Simulation summary

| compound | space group | system | functional | result | lab value |
|---|---|---|---|---|---|
| Au3Rb2Tl | Pmma | - | PBE | V/N 31.2 Å³/atom | volume = 28.76 Å³/atom (293 K, diffraction) |
| BaCdO8S2 | P-3c1 | - | HSE06 | ΔE_f -1.89 eV/atom | - |
| RbSbZn | P63/mmc | - | HSE06 | theoretical E_g 1.27 eV | - |
| AsK2O5V | Pma2 | - | r2SCAN | mass per unit volume 3.05 g cm⁻³; decomposition energy (negative if stable) 35 meV atom⁻¹; atomisation energy per atom 4.72 eV/atom | - |
| Li2Mn5F12 | C2/m | - | PBE | ΔE_f -2.40 eV/atom | - |
| Cl4H4NP | P1 | - | r2SCAN+D4 | net magnetization 0.00 μB per atom | - |
| Rb2HfF6 (rubidium hexafluorohafnate) | Cmcm | - | HSE06 | theoretical E_g (direct) 9.07 eV | - |
| NdSn5Sb4 | R-3m | - | PBEsol | V/N 29.5 Å³/atom | - |
| Ag3I14Ti3 | P1 | - | r2SCAN+rVV10 | mass per unit volume 5.00 g cm⁻³; decomposition energy (negative if stable) 49 meV atom⁻¹; atomisation energy per atom 2.87 eV/atom | - |
| Br3GaTe3 | C2/m | NM calculation | r2SCAN+D4 | V/N 37.5 Å³/atom | - |
| BrN3S4 | Cmcm | - | r2SCAN+D4 | ΔE_f 0.39 eV/atom | - |
| Cu2Li4S3 | Cmcm | - | r2SCAN+rVV10 | V/N 16.0 Å³/atom | - |
| FeMn2O6 | P-421m | - | r2SCAN+U | V/N 9.5 Å³/atom | - |
| K5Mo7O31V4 | Amm2 | - | r2SCAN | mass per unit volume 4.57 g cm⁻³; decomposition energy (negative if stable) 75 meV atom⁻¹; atomisation energy per atom 5.45 eV/atom; density of states at the Fermi level 0.12 per eV per atom | - |
| BaGe2Mg4 | P42/mnm | - | r2SCAN | V/N 24.2 Å³/atom | - |
| Pd3PtSn2Tm2 | R3m | - | PBE | V/N 19.2 Å³/atom | - |